Computed values

LAK gives Sr3PtAl2InPb2 [Amm2] a calculated band gap of 0.0 eV.

PBEsol+SOC predicts that monoclinic CoU2S5 [C2/c] (biaxial ε∥ = +3%, (001) plane) has a calculated band gap of 0.0 eV.

DFT-HSE06 predicts that monoclinic CdCaAs [C2/m] has a calculated band gap of 1.2 eV.

HSEsol gives Mg7S5Se2 [R-3m] a calculated band gap of 2.8 eV.

HSE03 predicts that NaSrHgBi [F-43m] (-4.5% biaxial strain in the (001) plane, other dimensions held) has a calculated band gap of 0.4 eV.

DFT-r2SCAN gives orthorhombic Ag4TiMg [Cmmm] (+1.5% uniaxial strain parallel to [100]) a calculated band gap of 0.0 eV.

HSE06+D3 gives rhombohedral SiCl3 [R-3] (strained +1.5% in shear between [1-100] and [11-20]) a calculated band gap of 6.4 eV.

PBEsol+D3 gives indium phosphide (InP) a calculated band gap of 0.7 eV. Experiment gives it a band gap of 1.34 eV (zincblende, 300 K).

DFT-HSE06 gives CuAu-ordered copper aluminum disulfide a calculated band gap of 2.8 eV. Measurements on CuAlS2 (I-42d) find a band gap of 3.49 eV (300 K, optical).

DFT-HSE06 predicts that tetragonal BiCuS2 [I-42d] (in the CuInS2 lattice) has a calculated band gap of 0.5 eV. In experiments on unstrained BiCuS2 (Pnma), the band gap is 1.65 eV (approximate value).

DFT-HSE06 predicts that tetragonal Zr3GeO8 [I-42m] (at 1.5 gigapascals) has a calculated band gap of 5.8 eV.

DFT-HSE06 gives monoclinic FeZr2Si2 [C2/m] (-1% uniaxial strain parallel to [001]) a calculated band gap of 0.0 eV.

HSE06+D3 predicts that monoclinic Sn2ZrHfS8 [P2/m] has a calculated band gap of 1.1 eV.

DFT (LDA) gives Heusler Fe2MnSi (under biaxial strain of +2% in the (001) plane, other dimensions fixed) a calculated band gap of 0.0 eV.

DFT-HSE06 predicts that orthorhombic Al6Mn (strained +1.2% in shear between [001] and [100]) has a calculated band gap of 0.0 eV. In experiments on unstrained Al6Mn (Cmcm), the band gap is 0 eV (metallic, no gap).

PBEsol0 predicts that rhombohedral In4CsI5 [R-3m] has a calculated band gap of 2.4 eV.

evGW@r2SCAN predicts that BaAgAuSiTe3Se [P1] has a calculated band gap of 1.3 eV.

LAK predicts that orthorhombic ZrSiC2 [Pmc21] has a calculated band gap of 0.3 eV.

DFT-r2SCAN predicts that 2H-ScCuO2 [P63/mmc] has a calculated band gap of 2.6 eV. Experimentally, ScCuO2 (phase not stated) has an optical gap of 3.3 eV.

DFT-HSE06 gives TaVZr2Se8 [P-1] (remark: doubtful) a calculated band gap of 0.3 eV.

WC predicts that orthorhombic Zn3HgCsAs3 [Pmm2] has a calculated band gap of 0.0 eV.

DFT-HSE06 gives tetragonal Rb2SbSeCl5 [I4mm] a calculated band gap of 1.2 eV.

rSCAN predicts that monoclinic Mg2B3 [C2/m] has a calculated band gap of 0.0 eV.

HSE06+D3(BJ) predicts that O3-cobalt dioxide (remark: doubtful) has a calculated band gap of 2.3 eV.